{"compound": "ferroelectric lithium metatantalate", "system": "neutral Ta on the Li site, 40 atoms per supercell", "method": "WC", "total magnetization of the cell [Bohr magnetons]": 1.999, "largest single-site spin moment (m_max) [Bohr magnetons]": 0.726}
{"compound": "KSn4P3O12", "space_group": "R3c", "experimental value": "volume = 16.74 Å³/atom (293 K, diffraction)", "method": "PBEsol", "volume per atom [Å³/atom]": 15.4}
{"compound": "Bi4SeS5", "space_group": "Pm", "system": "freestanding sheet, 1L nanosheet", "method": "r2SCAN+D4", "remark": "doubtful", "ionization potential [eV]": 6.40}
{"compound": "GeSi3O8", "space_group": "Cmmm", "system": "F substituting for O (site 3 of 3), 1 in 32", "method": "PBEsol", "length of lattice vector a [Å]": 5.971, "unit cell dimension b [Å]": 6.108, "c-axis lattice parameter [Å]": 5.515, "mean distance between the dopant and its 3 nearest neighbours [Å]": 1.974, "ΔV/V (per-atom volumes) [%]": 1.825}
{"compound": "Hf2Ti7", "space_group": "Amm2", "method": "PBE", "density of states within about 0.2 eV of the Fermi energy [states/eV per atom]": 0.912}
{"compound": "Ga3P2As", "space_group": "P3m1", "system": "(11-20) facet, 5.8 Å thick film", "method": "PBEsol", "calculated Eg [eV]": 0.25}
{"compound": "MoSeTe", "space_group": "Pm", "system": "freestanding sheet, 2-layer", "method": "LDA", "cleaving energy [J/m²]": 0.17}
{"compound": "orthorhombic indium(II) sulfide", "system": "(010) facet, 16.0 Å thick film", "method": "PBEsol", "work function Φ [eV]": 4.36}
{"compound": "cobalt monoaluminide", "system": "film with its surfaces parallel to the (100) planes, slab thickness of about 8 Å, surface indexed in the ordered cell", "method": "PBE", "calculated Eg [eV]": 0.00}
{"compound": "ZrSc3B2C4", "space_group": "Amm2", "method": "r2SCAN", "heat of formation [eV atom⁻¹]": -0.77}
{"compound": "SnGe3Si2N8", "space_group": "Pm", "method": "PBEsol", "calculated largest gap near EF [eV]": 2.286, "calculated HOMO-LUMO energy gap ΔEHL [eV]": 2.286}
{"compound": "Hf3ZrN4", "space_group": "Pm-3m", "method": "PBE", "heat of formation [eV atom⁻¹]": -1.74}